Computed values

Task: estimate the DFT (r2SCAN) result for WMnSr$_2$O$_6$ (Fm-3m) (at the lattice parameters of Sr$_2$CuWO$_6$).
Answer: DOS within ~0.2 eV of E$_F$ 0.136 states/eV per atom, spin polarisation in the vicinity of the Fermi level 24.25 % and largest local magnetic moment (spin contribution) 4.383 μ_B
In experiments on unstrained WMnSr2O6 (P21/c), the ordered moment is 4.54 μB (for Mn, 2.4 K, neutron powder diffraction).

Q: What does PW91 give for VF2 (P42/mnm)?
A: The computed E$_{gap}$ is 0.8 eV.

Q: What does DFT-PBE give for Au$_4$V (I4/m) (remark: not the ground state)?
A: The volumetric mass density is 16.22 g cm⁻³, the average nearest-neighbor distance is 2.845 Å, the a is 6.517 Å, the c is 4.044 Å and the mean V-site bond distance (CN = 12) is 2.882 Å.
In the lab, it shows a = 6.4, c = 3.98 Å (Ni4Mo type).

Q: What does DFT-PBE give for CdBe$_3$S$_2$Te$_2$ (R3m)?
A: The B$_0$ is 60 GPa.

Task: estimate the PBE+SOC result for tetragonal ZrO$_2$ (at 7.5 GPa).
Answer: CBM effective mass 0.75 m₀

Q: What does DFT-PBEsol give for Nb4CN3 (Cmmm)?
A: The E$_{form}$ is -1.1 eV/atom.

Task: estimate the SevenNet-l3i5 (machine-learned potential) result for ScInZn$_4$O$_7$ (P6$_3$/mmc).
Answer: B$_0$ 136 GPa

Q: What does DFT-PBE give for CuTi4AlSe8 (F-43m)?
A: The total magnetic moment per atom is 0.2 μB per atom.